Simulation summary

At the PBEsol level, hexagonal SrKCO3F (P-6m2) (+4.5% uniaxial strain along [0001], other dimensions held) (remark: without LO-TO splitting) shows a highest phonon wavenumber at q = 0 (without LO–TO splitting) of 1426 cm⁻¹.
According to LDA, monoclinic AlIn2YN4 (P2/m) (remark: without LO-TO splitting) has a highest phonon wavenumber at q = 0 (without LO–TO splitting) of 649 cm⁻¹.
At the r2SCAN level, monoclinic Th3B2C3 (P2/m) shows a unit-cell parameter a of 3.747 angstrom, a cell length b of 3.792 angstrom, a unit cell dimension c of 9.248 angstrom, a density of 9.664 g/cm^3, an average nearest-neighbor distance ⟨dNN⟩ of 2.065 angstrom and an angle β between the conventional lattice vectors a and c of 99.73 deg. Measurements on Th3B2C3 (P2/m) find a = 3.703 Å (single crystal, single-crystal X-ray diffraction, on the paper's own axes) and a density of 9.94 g/cm³ (from unit cell).
According to PBEsol, MnFeGe (P63/mmc) (+0.5% biaxial strain in the (0001) plane) has a magnetization M of 0.9 Bohr magnetons per atom.
At the GW (G₀W₀@PBE) level, HfGeO4 (P-4m2) shows a calculated direct band gap of 2.060 eV.
According to PBE, a sheet of BiInSe3 (+0.8% biaxial strain in its plane) (remark: doubtful) has an ionization potential (IP) of 6.1 eV.
At the PBEsol level, cubic Pb3SnS4 (Pm-3m) (on the lattice of SnPb3Se4) (remark: without LO-TO splitting) shows a highest phonon wavenumber at q = 0 (without LO–TO splitting) of 106 cm⁻¹.
At the HSE06@PBE level, a sheet of GeSb2Te4 (remark: doubtful) shows an electron affinity (EA) of 4.5 eV.
At the PBEsol level, orthorhombic TaScBa2O6 (Pmm2) (-3% biaxial strain in the (010) plane, other dimensions held) (remark: doubtful) shows a harmonic average of the effective mass of holes over crystal directions of 1.597 m0.
According to PBE, tetragonal ordered Hf0.25Zr0.75O2 (P-4m2) (-1% uniaxial strain along [001]) has a cell volume per atom of 11 Å^3/atom.
At the r2SCAN level, HfTiTe4 (Cmmm) shows a cell volume per atom of 31 Å^3/atom.
At the r2SCAN level, tetragonal Nb2Ta2CN3 (I4/mmm) (at 10 GPa) shows a cell volume per atom of 11 Å^3/atom.
At the PBEsol level, orthorhombic In2CuAgSe4 (Ama2) shows a cell volume per atom of 26 Å^3/atom.
At the r2SCAN level, ferroelectric lithium tantalate (R3c) shows an average high-frequency dielectric constant of 4.628, a polarization-averaged long-wavelength refractive index of 2.151 and a ne − no of 0.009. In experiments on it, the electronic permittivity is 4.527 (single crystal, along c, 300 K, polarized infrared reflectivity), the refractive index is 2.1834 (single crystal, at 600 nm) and the size of the birefringence is 0.006 (single crystal, at 589 nm).
According to LDA, SnSi3O8 (Immm) has a calculated band gap of 3.2 eV.
According to PBEsol, ilmenite CdSnO3 (R-3) has a cell volume per atom of 13 Å^3/atom.
At the r²SCAN+SOC level, trigonal ordered Ga0.5Al0.5N (P3m1) shows a cell volume per atom of 11 Å^3/atom.
At the HSE06 level, Ga2BAs3 (P3m1) shows a calculated direct band gap of 0.469 eV.
At the LDA level, cuprite cuprous oxide (+2% uniaxial strain along [110], other dimensions held) shows an electron effective mass of 0.90 m0. Measurements on unstrained Cu2O (cuprite, Pn-3m) find an electron mass of 1 m_e (single crystal, 1.2 K, magneto-absorption up to 32 T with exciton level fit).
At the HSE06@PBE level, KHF2 (I4/mcm) (-2.4% biaxial strain in the (110) plane) shows a calculated band gap of 9.9 eV.
According to PBE, monoclinic NiPtIr2Fe4 (C2/m) has a magnetization M of 1.4 Bohr magnetons per atom.
At the RPBE level, monoclinic Mn5Se8 (C2/m) (remark: doubtful: it includes the strain energy of another functional's geometry) shows a ΔHf of -0.3 eV per atom.
At the r2SCAN level, hexagonal ReSeTe (P-6m2) shows an electronic density of states near the Fermi level (within about 0.2 eV) of 0.914 states/eV per atom.
According to rev-vdW-DF2, hexagonal boron nitride (+1.2% uniaxial strain along [1-100]) has a unit-cell parameter a of 2.531 angstrom, a unit cell dimension c of 6.552 angstrom, a density of 2.284 g/cm^3, an average nearest-neighbor distance ⟨dNN⟩ of 1.453 angstrom, a shortest center-to-vertex distance in the B coordination polyhedron of 1.453 angstrom and a longest B–neighbour distance in the first coordination sphere of 1.463 angstrom. Experiment gives unstrained BN (h-BN, P63/mmc) a = 2.504, c = 6.66 Å (298 K, X-ray structural analysis). Experiment gives unstrained BN (hexagonal, P63/mmc) a density of 2.26 g/cm³.
According to r2SCAN, trigonal GeSi3C3Sn (P3m1) (at 9 GPa) has a unit-cell parameter a of 3.305 angstrom, a unit cell dimension c of 11.24 angstrom, a density of 4.864 g/cm^3, an average nearest-neighbor distance ⟨dNN⟩ of 1.957 angstrom, a shortest center-to-vertex distance in the C coordination polyhedron of 1.829 angstrom and a longest C–neighbour distance in the first coordination sphere of 2.189 angstrom.
At the r²SCAN+rVV10 level, monoclinic arsenic trisulfide (As2S3) (C2/m) shows a cell volume per atom of 22 Å^3/atom. When As2S3 (P21/c) is measured, the volume is 23.14 Å³/atom (diffraction).
According to PBE+U, Cd2MnFeF10 (P21/c) has a ΔHf of -2.6 eV per atom.
According to PBE, rhombohedral ordered HgSe0.25Te0.75 (R3m) (-0.5% uniaxial strain along [0001]) has a calculated band gap of 0.0 eV.
At the r2SCAN level, monoclinic Sn4InAgAu2 (P2/m) shows a cell volume per atom of 24 Å^3/atom.
At the PBE+D3(BJ) level, rhombohedral ordered Ge1.5Si1.5N4 (R3) (+1% biaxial strain in the (0001) plane) (remark: doubtful) shows a harmonic average of the effective mass of holes over crystal directions of 1.429 m0.
According to PBEsol, orthorhombic Ni3Zr2Hf (Amm2) (+1.2% uniaxial strain along [100]) has an electronic density of states near the Fermi level (within about 0.4 eV) of 0.784 states/eV per atom.
At the HSE06@PBE level, hexagonal InCsO2 (P6_3/mmc) (at 16 GPa) shows a calculated band gap of 4.3 eV.